{"formula": "Ni0.5Co0.5Ta2O6", "sg": "P42/mnm", "case": "random alloy", "xc": "r²SCAN+U", "mean atomic volume [Å3/atom]": 11.4}
{"formula": "rhombohedral Cu2TcCl6", "sg": "No. 148", "xc": "r²SCAN+rVV10", "mean atomic volume [Å3/atom]": 21.1}
{"formula": "monoclinic La2N2Te", "sg": "No. 15", "xc": "DFT-r2SCAN", "mean atomic volume [Å3/atom]": 22.0}
{"formula": "orthorhombic NdTe3", "sg": "No. 63", "experimental value": "NdTe3 (Ama2): volume = 30.64 Å³/atom (diffraction)", "xc": "r²SCAN+rVV10", "mean atomic volume [Å3/atom]": 31.3}
{"formula": "rhombohedral Ag2IrCl6", "sg": "No. 148", "xc": "r²SCAN+rVV10", "mean atomic volume [Å3/atom]": 22.2}
{"formula": "BaMo0.75Nb0.25O3", "sg": "P4/mmm", "case": "random alloy", "xc": "r²SCAN+U", "mean atomic volume [Å3/atom]": 13.8}
{"formula": "Zr3TiTe20", "sg": "Amm2", "xc": "r²SCAN+rVV10", "mean atomic volume [Å3/atom]": 33.5}
{"formula": "sillenite-type Bi12VO20", "xc": "r²SCAN+U", "mean atomic volume [Å3/atom]": 16.3}